Within r2SCAN+rVV10, AuCu3-type Sn3Th (space group Pm-3m, no. 221) is found to have a shear modulus of 32 GPa and a Young's modulus of 84 GPa. Fe5Co4Ge (space group C2/m) was studied in r²SCAN, where its shear modulus equals 109 GPa and its Young's modulus equals 274 GPa. In3Fe (space group P42/mnm, no. 136) was studied in r²SCAN, where its shear modulus equals 28 GPa and its Young's modulus equals 74 GPa. Within r²SCAN, Ti5CN4 (space group C2/m) is found to have a shear modulus of 207 GPa and a Young's modulus of 501 GPa. When Ti5CN4 (alloy, Fm-3m) is measured, the Young's modulus is 451 GPa (298 K, sound velocity). Within r²SCAN, Cu2HgSnTe3Se (space group Cm) is found to have a shear modulus of 21 GPa and a Young's modulus of 54 GPa. AgCdTe4 (space group P21/c) was studied in r²SCAN, where its shear modulus equals 17 GPa and its Young's modulus equals 45 GPa. Within r2SCAN+rVV10, ZnHg2S3 (space group Cmc21, no. 36) is found to have a shear modulus of 19 GPa and a Young's modulus of 52 GPa. Within r2SCAN+rVV10, In4HgP4S (space group Cm, no. 8) is found to have a shear modulus of 29 GPa and a Young's modulus of 76 GPa. Ge8Te7S (space group R3m, no. 160) was studied in r2SCAN+rVV10, where its shear modulus equals 27 GPa and its Young's modulus equals 65 GPa. Ga7InN8 (space group Cm, no. 8) was studied in r2SCAN+rVV10, where its shear modulus equals 102 GPa and its Young's modulus equals 259 GPa. Within r2SCAN+rVV10, MgCdZn2Se4 (space group I-42m) is found to have a shear modulus of 21 GPa and a Young's modulus of 56 GPa. silver dichloride (space group C2/m, no. 12) was studied in r2SCAN+rVV10, where its shear modulus equals 9 GPa and its Young's modulus equals 23 GPa.